Computed values

MACE-MPA-0 (machine-learned potential) predicts that Sr2P2O2S3 [C2/m, no. 12] has an atomic volume of 20.3 Å³/atom.
SevenNet-0 (machine-learned potential) gives zinc-blende BeO ((110)-plane biaxial strain: -1%) an atomic volume of 6.9 Å³/atom. When unstrained BeO (P63mc) is measured, the volume is 6.90 Å³/atom (diffraction).
PET-MAD-S 1.6+D3(BJ) (machine-learned potential) predicts that CuAu-ordered CuAlS2 (9 GPa) has an atomic volume of 16.6 Å³/atom. Measurements on CuAlS2 (I-42d) at ambient pressure find a volume of 18.57 Å³/atom (diffraction).
r²SCAN gives intermetallic Ir2FeNi [I-4m2, no. 119] an atomic volume of 12.9 Å³/atom.
r2SCAN+D3(BJ) gives MgCu2In2S5 (magnesium copper indium sulfide) [Cm, no. 8] an atomic volume of 21.2 Å³/atom.
r2SCAN-L gives Ta3Pt4 [I4/mmm] an atomic volume of 16.7 Å³/atom.
LDA gives intermetallic Y3PdAg2 [P4/mmm, no. 123] (0.5 GPa) an atomic volume of 21.3 Å³/atom.
vdW-DF3-opt1 gives intermetallic SrHfIrAl [F-43m, no. 216] an atomic volume of 18.9 Å³/atom.